First-principles data

Formula; Symmetry; System; Method; Result; experiment
Mo2Cr3Fe; R-3m; -; HSE06 hybrid DFT; lowest optical phonon frequency at Γ (imaginary shown as negative) 103.0 cm^-1; -
orthorhombic Cd3STe2; Imm2, orthorhombic; -3% equibiaxial strain in (001), other strain components zero; Stillinger-Weber (force field); lowest optical phonon frequency at Γ (imaginary shown as negative) 68.10 cm^-1; -
tetragonal ordered In0.2Ga0.8Sb; I-4m2, tetragonal; -; PET-OMat-S+D3(BJ) (machine-learned potential); "lowest optical phonon frequency at Γ (imaginary shown as negative) 35.77 cm^-1; average lattice thermal conductivity at 300 K 10.37 W m⁻¹ K⁻¹; κL (⊥ c, 300 K) 11.82 W m⁻¹ K⁻¹; average lattice thermal conductivity of the isotopically pure crystal at 300 K 10.48 W m⁻¹ K⁻¹"; In0.2Ga0.8Sb (alloy, F-43m): thermal conductivity = 0.068 W/(cm K) (polycrystal, 300 K)
BC8 Si; -; P = 4 GPa; PET-OMAD-S (machine-learned potential); lowest optical phonon frequency at Γ (imaginary shown as negative) 37.01 cm^-1; -
orthorhombic MgZrN2; Pnma, orthorhombic; -; r2SCAN meta-GGA; "lowest optical phonon frequency at Γ (imaginary shown as negative) 102.0 cm^-1; average lattice thermal conductivity at 300 K 23.67 W m⁻¹ K⁻¹; average lattice thermal conductivity of the isotopically pure crystal at 300 K 24.45 W m⁻¹ K⁻¹"; -
tetragonal Ag2ZnSnS4; I-42m, tetragonal; +1% equibiaxial strain in (110), other strain components zero; PET-OMAD-S (machine-learned potential); lowest optical phonon frequency at Γ (imaginary shown as negative) 50.38 cm^-1; -
tetragonal V2Pt3Zn; P4/mmm, tetragonal; +0.75% strain applied along the [001] axis; SevenNet-l3i5 (machine-learned potential); lowest optical phonon frequency at Γ (imaginary shown as negative) 59.75 cm^-1; -
Ca3MgCu2; P4/mmm; +1% biaxial strain in the (100) plane; r2SCAN meta-GGA; lowest optical phonon frequency at Γ (imaginary shown as negative) 68.15 cm^-1; -
Pb3CdSSe3; Imm2; +0.5% biaxial strain in the (001) plane; rVV10; lowest optical phonon frequency at Γ (imaginary shown as negative) 23.28 cm^-1; -
2H-WSe2; -; -; r²SCAN+D3(BJ); "lowest optical phonon frequency at Γ (imaginary shown as negative) 22.45 cm^-1; average lattice thermal conductivity at 300 K 40.27 W m⁻¹ K⁻¹; κL (⊥ c, 300 K) 58.88 W m⁻¹ K⁻¹; average lattice thermal conductivity of the isotopically pure crystal at 300 K 43.38 W m⁻¹ K⁻¹"; thermal conductivity = 40 W/(m K) (in the basal plane, 295 K, time-domain thermoreflectance)
Pt2Pd3; I4/mmm; +1% biaxial strain in the (110) plane; DFT (PBEsol); lowest optical phonon frequency at Γ (imaginary shown as negative) 61.67 cm^-1; -
monoclinic ordered Ba2AsCl0.5Br0.5; P2/m, monoclinic; -; SevenNet-l3i5 (machine-learned potential); lowest optical phonon frequency at Γ (imaginary shown as negative) 46.58 cm^-1; -